First-principles data

Calculations on F6 Hg3 O1 Sb2 in C2, No. 5 with HSE06 yield a computed band gap of 3.04 eV.
With HSE06, we obtain for Be1 N2 Th1 in I-42d, No. 122 a computed band gap of 2.20 eV.
Calculations on As4 Sn2 Sr2 Th1 in P-3m1, No. 164 with r²SCAN+rVV10 yield a computed band gap of 0.23 eV.
Calculations on Cu1 Se3 Tl1 Zr1 in Cmcm, No. 63 with HSE06 yield a computed band gap of 1.04 eV.
With HSE06, we obtain for In1 O3 Rb2 Sb1 in R3m, No. 160 a computed band gap of 1.86 eV.
With r2SCAN, we obtain for Hg3TiMoO2F8 in Pc a computed band gap of 2.71 eV.
With HSE06, we obtain for Li2PtO3 (lithium platinate) in C2/m, No. 12 a computed band gap of 3.74 eV. In the lab, it shows a band gap of 2.3 eV (UV-visible reflectance).
With HSE06, we obtain for Tl3VS4 in I-43m a computed band gap of 2.73 eV. In experiments on it, the optical gap is 1.8 eV (optical transmittance edge).